Calculated properties

Experimentally, unstrained CSi (3-layer polytype, F-43m) has a highest zone-centre phonon of 795 cm⁻¹ (Raman).
Q: What does AM05 give for 2H-CSi ((10-10) biaxial strain, ε_∥ = +2.4%, ε_⊥ = 0) (remark: without LO-TO splitting)?
A: The ω_max(Γ) is 785 cm⁻¹.

Q: What does PBEsol give for orthorhombic NbSi2Ti [Cmmm]?
A: The mean density of states in a window of roughly ±0.2 eV centred on E_F is 0.535 states/eV per atom.

Task: estimate the PBE result for rhombohedral InN7Sc6 [R-3m].
Answer: mean atomic volume 11.7 Å³/atom

Task: estimate the PW91 result for orthorhombic Fe2Mn [Fmmm] (+4.5% shear, axes [001] and [100]).
Answer: magnetization M 1.79 μ_B/atom

Q: What does Stillinger-Weber (force field) give for trigonal CdHgSSe [P3m1]?
A: The B_0 is 59 GPa.

Measurements on LaRu3Si2 (P63/m) find a volume of 16.55 Å³/atom (diffraction).
Task: estimate the PET-MAD-S 1.6 (machine-learned potential) result for hexagonal LaRu3Si2 [P6/mmm].
Answer: mean atomic volume 16.7 Å³/atom

Task: estimate the PBEsol result for tetragonal Co6TaW [P4/mmm].
Answer: a 3.565 Å, lattice parameter c 7.131 Å, density ρ 13.16 g/cm³ and mean NN distance 2.499 Å

Task: estimate the PBE+U result for Al2CoO4 spinel ((001) biaxial strain, ε_∥ = +3.6%, ε_⊥ = 0).
Answer: magnetization M 0.00 μ_B/atom